1. tetragonal intermetallic TiPd2 (space group I4/mmm), Cu(Ti) center, 1 in 9: HLE17 mean density of states in a window of roughly ±0.4 eV centred on EF 0.701 states/eV per atom
2. rhombohedral RhPt3Sb8 (rhodium platinum antimonide) (space group R-3): r2SCAN meta-GGA mean density of states in a window of roughly ±0.4 eV centred on EF 0.361 states/eV per atom
3. monoclinic Pb4SnS5 (lead tin sulfide) (space group C2/m), (010) surface, 4.1 Å film: r2SCAN+rVV10 theoretical band gap 1.86 eV [lab value: bulk Pb0.8Sn0.2S (alloy, Pnma): band gap = 1.22 eV (295 K, diffuse reflectance)]
4. B4NP2As (space group Cm, monoclinic), zinc substituting for boron (next to 3 As and 1 P), 1 in every 16 substituted: DFT-LDA (remark: doubtful: it includes the strain energy of another functional's geometry) substitution energy E_sub 2.28 eV
5. monoclinic BaBr2H4O2 (space group C2/c): HSE12s theoretical band gap 5.77 eV
6. PtPd5As (space group P4/mmm), Al substituting for As, 1 in 4: SOGGA mean density of states in a window of roughly ±0.4 eV centred on EF 0.921 states/eV per atom
7. trigonal HfTiN (hafnium titanium nitride) (space group P3m1), C(N) center, 1 in 9: MACE-MPA-0 (machine-learned potential) substitution energy E_sub 1.85 eV
8. Y6GaAs2, (10-10) film, about 14 Å thick (on the ordered crystal's own axes): HSE12s mean density of states in a window of roughly ±0.2 eV centred on EF 0.832 states/eV per atom
9. orthorhombic intermetallic Mg6Ir (space group Cmcm), In(Mg) center (next to 1 Ir and 8 Mg), 1 in 36: HSE06 hybrid DFT mean density of states in a window of roughly ±0.4 eV centred on EF 0.370 states/eV per atom
10. tetragonal intermetallic Hf8Sn(110) slab (space group I4/mmm), 13.4 Å film: HISS work function 4.00 eV
11. Sc4GeC2Bi (space group P-6m2), P substituting for C, 1 in 8: MACE-MPA-0 (machine-learned potential) substitution energy E_sub -1.07 eV
12. Au3Ag8, (100) film, about 9 Å thick ({510} on the underlying cubic axes), with Pd for the outermost Ag: HSE06 hybrid DFT mean density of states in a window of roughly ±0.2 eV centred on EF 0.255 states/eV per atom
13. orthorhombic CuInHfSe4 (copper indium hafnium selenide) (space group Imma), neutral V(In) center, 28-atom cell, from the pure elements: DFT-LDA (remark: doubtful: it includes the strain energy of another functional's geometry) ΔEf 3.01 eV
14. Sn2SeSTe2 (space group Pm): r2SCAN+rVV10 ρ 5.790 g/cm3, nearest-neighbor distance averaged over all atoms 2.743 Å, average bond length from S to its 3 closest atoms 2.618 Å, average bond length from Se to its 3 closest atoms 2.720 Å
15. tetragonal ZrCo2P2 (zirconium cobalt phosphide) (space group I4/mmm), (100) surface, 3.7 Å film: DFT-LDA total magnetic moment per atom 0.00 μ_B/atom
16. rhombohedral intermetallic Mg4Pd3Au(11-20) slab (space group R-3m), 4.5 Å film: HSE06 hybrid DFT (remark: doubtful) mean density of states in a window of roughly ±0.2 eV centred on EF 0.311 states/eV per atom
17. monoclinic In7PdSb8 (indium palladium antimonide) (space group Cm), close pair: MACE-MPA-0+D3(BJ) (machine-learned potential) pair interaction energy E_int (negative values indicate attraction) 0.127 eV
18. trigonal MnO6RaTe (space group P312): DFT (PBEsol) maximum atom-resolved spin moment 2.494 Bohr magnetons
19. Pd8Te (palladium telluride), thin film exposing the (110) face, about 12 Å thick, with Cu for the outermost Pd: DFT (PBEsol) work function 4.48 eV
20. NbCoNiAl (space group F-43m): PET-OMat-S (machine-learned potential) longitudinal wave velocity of the polycrystalline aggregate 5.601 km/s, isotropic aggregate VS 2.110 km/s, θD from the mean sound velocity 300.6 K
21. tetragonal intermetallic YScAgCu (space group P4mm): r2SCAN meta-GGA mean density of states in a window of roughly ±0.4 eV centred on EF 0.720 states/eV per atom
22. tetragonal intermetallic Hf5Bi4 (space group I4/m), neutral Bi(i) center, 27-atom cell, Bi-rich: r2SCAN meta-GGA ΔEf 2.46 eV
23. Hf3Zr2Ti2N7 (space group C2/m): DFT (PBEsol) average volume per atom 11.0 Å³ per atom
24. rhombohedral intermetallic SrIrNiZn(11-20) slab (space group R3m), 4.2 Å film: GAM work function 3.81 eV